Computed values

Task: estimate the DFT-PBEsol result for ordered In0.5Ga0.5As (space group No. 8).
Answer: mean atomic volume 25.4 A^3/atom

Q: What does DFT-PBEsol give for B1 K1 Se2 (space group No. 8) (at 5 GPa)?
A: The mean atomic volume is 21.0 A^3/atom.

Task: estimate the DFT-PBE result for As3 Ge5 (space group No. 221).
Answer: mean atomic volume 20.1 A^3/atom

Q: What does DFT-r2SCAN give for Br6 K2 Sn1 (space group No. 14) (-1.5% biaxial strain in the (001) plane)?
A: The longest Sn–neighbour distance in the first coordination sphere is 2.630 angstrom and the out-of-plane strain ε⊥ for the (001) orientation is 1.683 %.

Q: What does DFT-PBEsol give for O6 Pb1 Sr1 Ti2 (space group No. 25) (-2.25% biaxial strain in the (010) plane, other dimensions held)?
A: The energy difference ΔE with respect to the unstrained lattice is 13.80 meV per atom and the mean in-plane normal stress in the tension-positive convention is -8.383 GPa.

Task: estimate the DFT-PBEsol result for CuAu-ordered InGaP2 (space group P-4m2).
Answer: directional harmonic mean hole mass ⟨1/mh*⟩⁻¹ 0.161 m_e

In the lab, SnS2 (berndtite, P-3m1) shows a formation enthalpy of -40 kcal/mol.
Task: estimate the PBE+D3(BJ) result for 4H-SnS2.
Answer: formation energy from the elements -0.53 eV atom⁻¹

Task: estimate the SevenNet-0 (machine-learned potential) result for Al1 Co1 (space group No. 194).
Answer: mean atomic volume 12.8 A^3/atom

Task: estimate the DFT (LDA) result for ordered PbZr0.5Ti0.5O3 (space group No. 160) (+1% biaxial strain in the (0001) plane) (remark: doubtful).
Answer: CBM effective mass 0.52 m_e

Q: What does SevenNet-0 (machine-learned potential) give for MnGa4 (space group Im-3m) (-3% uniaxial strain along [111])?
A: The energy difference ΔE with respect to the unstrained lattice is 4.511 meV per atom and the uniaxial stress (+ tensile, − compressive) is -2.858 GPa.

Q: What does DFT-PBEsol give for Co1 Pt1 (space group No. 221) (remark: doubtful: the cell is unstable against strain in DFT)?
A: The elastic tensor component C11 is 128.3 GPa, the elastic tensor component C12 is 298.4 GPa and the elastic tensor component C44 is 144.2 GPa.

Task: estimate the DFT-PBE result for Mg4TeSe3 (space group R3m) (-1% biaxial strain in the (0001) plane).
Answer: directional harmonic mean hole mass ⟨1/mh*⟩⁻¹ 0.492 m_e, energy difference ΔE with respect to the unstrained lattice 1.389 meV per atom and mean in-plane normal stress in the tension-positive convention -0.783 GPa

Task: estimate the SevenNet-0 (machine-learned potential) result for HfZrC2 (space group R-3m) (-2.4% biaxial strain in the (0001) plane).
Answer: mean atomic volume 12.5 A^3/atom

Task: estimate the SevenNet-l3i5 (machine-learned potential) result for La1 Mg2 Nb1 O6 (space group No. 225) (remark: without LO-TO splitting).
Answer: maximum zone-center phonon frequency (no LO-TO splitting) 821 1/cm

Task: estimate the PET-MAD-S 1.6+D3(BJ) (machine-learned potential) result for Pt3 S2 Se4 (space group No. 12) (-1.6% biaxial strain in the (001) plane) (remark: without LO-TO splitting).
Answer: maximum zone-center phonon frequency (no LO-TO splitting) 322 1/cm

Task: estimate the DFT-PBEsol result for Ga1 N3 Sc1 Y1 (space group No. 156) (-3.6% biaxial strain in the (0001) plane, other dimensions held).
Answer: average distance from each atom to its closest neighbor 2.181 angstrom, minimum first-shell distance around Y 2.296 angstrom and longest Y–neighbour distance in the first coordination sphere 2.305 angstrom

Task: estimate the SevenNet-l3i5 (machine-learned potential) result for Ag1 Ga3 (space group No. 65) (remark: doubtful: it relaxed to a cell whose proportions differ from the given one's by over 8%; without LO-TO splitting).
Answer: maximum zone-center phonon frequency (no LO-TO splitting) 174 1/cm

Q: What does PW91 give for Sr2ZrTiO6 (space group P4/mcc) (remark: doubtful)?
A: The directional harmonic mean hole mass ⟨1/mh*⟩⁻¹ is 2.166 m_e.

Q: What does DFT-PBEsol give for Al1 As3 Ga2 (space group No. 156) (+2.4% biaxial strain in the (0001) plane)?
A: The mean atomic volume is 23.8 A^3/atom.

Q: What does PET-OMat-S (machine-learned potential) give for Sn2Si4C5Ge (space group Pm)?
A: The G_Hill is 100.7 GPa, the VRH Young's modulus is 243.5 GPa, the ν (Hill average) is 0.210, the empirically estimated Vickers hardness is 15.20 GPa, the isotropic aggregate VP is 7.535 km s⁻¹ and the polycrystalline shear wave velocity is 4.567 km s⁻¹.

Task: estimate the DFT-PBE result for Al2 Ga5 O12 Y1 (space group No. 146).
Answer: calculated electronic band gap 3.15 eV

Task: estimate the DFT-PBEsol result for ordered Hg0.2Zn0.8S (space group No. 160) (+1% uniaxial strain along [1-100]).
Answer: mean atomic volume 20.5 A^3/atom

Q: What does DFT-PBEsol give for fergusonite YNbO4 (-0.8% uniaxial strain along [100])?
A: The energy difference ΔE with respect to the unstrained lattice is 0.415 meV per atom and the uniaxial stress (+ tensile, − compressive) is -1.308 GPa.

Q: What does SevenNet-0 (machine-learned potential) give for Ag2AsO3F (space group C2/c) (-3% uniaxial strain along [100])?
A: The mean atomic volume is 15.2 A^3/atom.

Task: estimate the DFT-r2SCAN result for Si4 Ti2 V1 Zr1 (space group No. 47).
Answer: formation energy from the elements -0.44 eV atom⁻¹

Task: estimate the DFT (LDA) result for O5 Ti1 W1 (space group No. 107).
Answer: mean atomic volume 17.1 A^3/atom

In the lab, YAg (Pm-3m) shows a bulk modulus of 70.1 GPa (single crystal, from measured single-crystal elastic constants).
Task: estimate the DFT-PBE result for CsCl-type YAg.
Answer: incompressibility 67 GPa

Task: estimate the DFT-PBEsol result for In2 N1 P1 (space group No. 123).
Answer: mean atomic volume 16.7 A^3/atom

Experiment gives Cs2 Cu1 Nb1 Se4 (Fddd) a volume of 33.39 Å³/atom (293 K, diffraction).
Q: What does PET-OMat-S (machine-learned potential) give for Cs2 Cu1 Nb1 Se4 (space group No. 70)?
A: The mean atomic volume is 35.5 A^3/atom.

Q: What does PBE+D4 give for BaMgSe2 (space group R-3m) (at 2 GPa) (remark: doubtful; without LO-TO splitting)?
A: The maximum zone-center phonon frequency (no LO-TO splitting) is 334 1/cm.

Task: estimate the GFN1-xTB (tight binding) result for Ti3CN2 (space group P-3m1) (-0.8% biaxial strain in the (0001) plane).
Answer: mean atomic volume 9.3 A^3/atom

Task: estimate the SevenNet-0 (machine-learned potential) result for Ta4NiAl11 (space group C222) (-1% biaxial strain in the (001) plane).
Answer: energy difference ΔE with respect to the unstrained lattice 2.297 meV per atom and mean in-plane normal stress in the tension-positive convention -2.449 GPa